Computed values

[r2SCAN+rVV10] NbRuWTe6 in Pmn21: volume = 25.9 A^3/atom
[r2SCAN+DMFT at 600 K with a fixed double counting] Pt2Fe5 in C2/m, double counting: fixed, bands: r2scan, kelvin: 600: magnetic-ion character at the poorer band edge in DMFT, set to 0 if gapless or if a wide band determines the gap = 0.00 %, mean long-time local moment on iron in dynamical mean-field theory = 2.33 μB
[r2SCAN+U] VCrFe2O6 in R3: volume = 10.1 A^3/atom
[DFT-r2SCAN] GeMoO4 in C2/m: largest local moment = 0.31 μB, saturation magnetic polarisation Js = 0.00 T, magnetic energy difference ΔE = E_other − EFM (lowest-energy other order) = -5 meV per magnetic atom
[r2SCAN+rVV10] Si2Se3 in R-3: ΔEf = -0.44 eV per atom
[DFT-r2SCAN] BC3N in R-3m, (0001) face: γ_surf = 0.06 J m-2
[DFT-r2SCAN] technetium dioxide in P42/mnm, (111) face: γ_surf = 1.88 J m-2
[a photovoltaic cell's simulation (drift-diffusion, with HSE06's gap and AMSET on r2SCAN's bands)] Ga27As25N2 in P1: PCE under solar illumination = 7.4 %, FF under sunlight = 58 %, short-circuit responsivity under the solar spectrum = 488 mA/W, open-circuit voltage under solar illumination = 0.26 V
[DFT-r2SCAN] BiIr2Sc5 in I4/mcm: ρ = 7.88 g/cm^3, ΔE vs. competing phases = 43 meV atom⁻¹, crystal binding energy relative to isolated atoms = 5.40 eV per atom, DOS at the Fermi level = 0.96 per eV per atom
[DFT-r2SCAN] La2MoO6 in P-6, no spin: theoretical bandgap = 1.77 eV; vs experiment: La2MoO6 (I-42m): band gap 3.65 eV (powder, absorption edge from reflection spectrum)
[r2SCAN+U] Mo2O3 in Ia-3, (332) surface: γ_surf = 1.36 J m-2
[HSE06+D3] ScFe2SbS5 in P21/m: net magnetic moment μ = 0.00 μ_B/atom
[DFT-r2SCAN] ReGa2N3 in P63/mmc: ρ = 8.17 g/cm^3, ΔE vs. competing phases = 347 meV atom⁻¹, crystal binding energy relative to isolated atoms = 4.71 eV per atom, DOS at the Fermi level = 0.31 per eV per atom
[DFT-r2SCAN] PdMn3 in Pm-3n, (211) face: workfunction = 3.82 eV
[DFT-r2SCAN] Zn3Hf in P63/mmc, (11-20) face: γ_surf = 1.48 J m-2
[r2SCAN+DMFT at 600 K with a fixed double counting] Zn2PdCo in Fm-3m, double counting: fixed, bands: r2scan, kelvin: 600: magnetic-ion character at the poorer band edge in DMFT, set to 0 if gapless or if a wide band determines the gap = 0.00 %